Calculated properties

3C-SiC (F-43m), +3% biaxial strain in the (110) plane by LDA => hole conductivity effective mass (directional harmonic mean) 0.506 m0 [measured: unstrained SiC (3C, F-43m): hole mass 0.45 m_e]
rhombohedral HgZnSTe (R3m) by PET-OMat-S (machine-learned potential) => ΔE_f -0.35 eV/atom
fcc elemental lithium by vdW-DF2 => C44 13.49 GPa, polycrystalline Poisson's ratio ν (Hill average) 0.332 [measured: Li (phase not stated): Poisson's ratio 0.359 (83 K)]
trigonal SrSn₂P₂ (P3̄m1) by PET-OMat-S (machine-learned potential) (remark: without LO-TO splitting) => highest Γ-point phonon frequency 258 1/cm
ε-titanium(II) hydride (I4/mmm) by PBEsol => ΔE_f -0.61 eV/atom [measured: formation enthalpy -144.3 kJ/mol (298.15 K)]
zinc-blende AlP (F-43m) by PET-MAD-S 1.6 (machine-learned potential) => average volume per atom 20.5 Å³ per atom
orthorhombic Ca₂Pd₂Ag (Immm) by PET-OMAD-S (machine-learned potential) => average volume per atom 21.2 Å³ per atom
NaI (Fm-3m) by r²SCAN => hole conductivity effective mass (directional harmonic mean) 0.830 m0
zinc-blende BP (F-43m) by PET-OMat-S (machine-learned potential) => average volume per atom 11.7 Å³ per atom [measured: volume 11.77 Å³/atom (diffraction)]
tetragonal LuNiBC (P4/nmm) by PBEsol => average volume per atom 11.1 Å³ per atom
PbCdSe2 (R-3m) by LDA => minimum optical phonon frequency ω_min at the Γ point (imaginary modes negative) 63.20 1/cm
tetragonal CdAlGaS₄ (I4̄) by PET-OMAD-S (machine-learned potential) => G_H 23.22 GPa, VRH Young's modulus 58.62 GPa, C11 62.90 GPa, C12 29.04 GPa, C13 32.77 GPa, C33 55.24 GPa
cubic SrCd (Pm3̄m) by PBEsol => average volume per atom 31.4 Å³ per atom [measured: volume 32.07 Å³/atom (diffraction)]
M'-type yttrium orthotantalate by PBEsol (remark: without LO-TO splitting) => highest Γ-point phonon frequency 803 1/cm [measured: highest zone-centre phonon 818 cm⁻¹ (M' (modified monoclinic), powder, Raman-active modes only, Raman spectroscopy)]
Mg2PI (R-3m) by PET-OMAD-S (machine-learned potential) => K_0 46 GPa
bcc elemental rubidium by AM05 (remark: doubtful) => polycrystalline Poisson's ratio ν (Hill average) 0.346 [measured: Poisson's ratio 0.3 (bcc, 298 K)]
rhombohedral TlYSe₂ (R3̄m) by GLLB-SC => calculated band gap E_g 2.18 eV
A-lanthanum sesquioxide by PBEsol+D3(BJ) => average volume per atom 15.6 Å³ per atom [measured: La2O3 (Ia-3): volume 18.62 Å³/atom (diffraction)]
cubic potassium metatantalate, ε_biax = +1.5% in the (001) plane, all other strains zero by PBEsol => elastic strain energy 8.558 meV atom⁻¹, mean in-plane stress σ_∥ (positive = tensile) 7.285 GPa
tetragonal NbMo₂ (I4/mmm) by PET-OMAD-S (machine-learned potential) => K_0 224 GPa
CdCl2-type cadmium dibromide (R3̄m), uniaxial strain ∥ [112̄0]: +1.5% by PBE+D3(BJ) => calculated band gap E_g 2.68 eV [measured: unstrained CdBr2 (R-3m): band gap 4.47 eV]
breithauptite (NiSb) (P63/mmc), -3% uniaxial strain along [0001] by SevenNet-l3i5 (machine-learned potential) => average volume per atom 17.3 Å³ per atom [measured: unstrained NiSb (P63/mmc): volume 17.28 Å³/atom (diffraction)]
zinc-blende AlAs (F-43m), at 1 GPa by GW (G₀W₀@PBE) => calculated direct band gap 3.073 eV [measured: AlAs (F-43m) at ambient pressure: smallest direct gap 3.02 eV (300 K)]
Mo (Im-3m), +4.5% shear strain between [001] and [110] by r²SCAN (remark: doubtful) => elastic strain energy 10.68 meV atom⁻¹
ceria (CeO2) (Fm-3m), +1.5% biaxial strain in the (001) plane by mBJ => calculated direct band gap 2.017 eV [measured: unstrained CeO2 (fluorite, Fm-3m): smallest direct gap 3.37 eV (powder, diffuse reflectance)]
orthorhombic SiPt (Pmma) by PBE => calculated band gap E_g 0.00 eV [measured: SiPt (B31, Pnma): band gap 0 eV (a metal, no gap)]
NaNCO (R3m), -1.5% biaxial strain in the (0001) plane by r²SCAN => hole conductivity effective mass (directional harmonic mean) 2.237 m0, elastic strain energy 1.150 meV atom⁻¹, mean in-plane stress σ_∥ (positive = tensile) -0.696 GPa
rhombohedral ScGaN₂ (R3̄m), at the lattice parameters of ScInN₂ by PBEsol => nearest-neighbor distance averaged over all atoms 2.268 Å, mean Ga-site bond distance (CN = 6) 2.256 Å
NaCl-type strontium monoxide, biaxial ε_∥ = -3%, (001) plane by PET-OMat-S (machine-learned potential) => average volume per atom 16.9 Å³ per atom [measured: unstrained SrO (Fm-3m): volume 14.99 Å³/atom (diffraction)]
γ-copper monoiodide (F4̄3m) by vdW-DF => longitudinal acoustic velocity (polycrystalline average) 2.986 km/s, polycrystalline shear wave velocity 1.398 km/s, Debye temperature from elastic wave velocities 148.6 K [measured: longitudinal speed of sound 2.797 km/s (zincblende, single crystal, 300 K, Hill average of single-crystal constants, ultrasonic pulse), Debye temperature 165 K (from elastic constants, from the elastic constants measured by Hanson et al.)]
tetragonal RbAgBr₂ (P4/mmm) by PET-OMAD-S (machine-learned potential) => average volume per atom 30.8 Å³ per atom
IrRh (P4/mmm) by PBEsol => mean density of states in a window of roughly ±0.4 eV centred on E_F 1.145 states/eV per atom, G_H 209.2 GPa, VRH Young's modulus 522.2 GPa, highest Γ-point phonon frequency of the simulation cell 229.4 1/cm, alloy formation energy referenced to the Fm3̄m phases of iridium and rhodium -18.22 meV atom⁻¹, polycrystalline Poisson's ratio ν (Hill average) 0.248